spinel cadmium thiochromite was studied in rev-vdW-DF2, where its cell volume per atom equals 19.2 Å3/atom. Measurements on it find a volume of 19.05 Å³/atom (diffraction).
Within PBEsol, KBaB5O9 (P21/c) is found to have a cell volume per atom of 12.4 Å3/atom. Experiment gives it a volume of 12.29 Å³/atom (296 K, diffraction).
Within r²SCAN, Cs2MgGe3Se8 (P212121) is found to have a cell volume per atom of 32.7 Å3/atom. Experiment gives Cs2MgGe3Se8 (P212121) a volume of 30.95 Å³/atom (293 K, diffraction).
Within BEEF-vdW, chalcopyrite CuGaTe2 (I-42d) is found to have a cell volume per atom of 29.1 Å3/atom.
FeB-type HfSi (Pnma) was studied in HSE06, where its cell volume per atom equals 16.9 Å3/atom. Experiment gives it a volume of 16.97 Å³/atom (diffraction).
Within BEEF-vdW, CaBi2 intermetallic (Cmcm) is found to have a cell volume per atom of 32.6 Å3/atom. As measured, it has a volume of 30.82 Å³/atom (diffraction).
Within PBE+D3, BaGa2Ge2O8 (P21/c) is found to have a cell volume per atom of 15.9 Å3/atom. As measured, it has a volume of 15.61 Å³/atom (diffraction).
Within PBE, MgCu2 Laves phase is found to have a cell volume per atom of 14.6 Å3/atom. Experiment gives MgCu2 (Fd-3m) a volume of 14.42 Å³/atom (diffraction).
Within BEEF-vdW, BaIn2O4 (barium indium oxide) (P21/c) is found to have a cell volume per atom of 15.5 Å3/atom. Experiment gives BaIn2O4 (P21/c) a volume of 14.68 Å³/atom (diffraction).
chalcocyanite (cupric sulfate) was studied in MS2, where its cell volume per atom equals 11.4 Å3/atom. As measured, it has a volume of 11.36 Å³/atom (diffraction).
Within LAK, LuCd4O(BO3)3 (Cm) is found to have a cell volume per atom of 12.1 Å3/atom. In the lab, LuCd4O(BO3)3 (Cm) shows a volume of 11.77 Å³/atom (293 K, diffraction).
Within BLYP, strontium tetraborate (Pmn21) is found to have a cell volume per atom of 8.8 Å3/atom. In experiments on it, the volume is 8.37 Å³/atom (diffraction).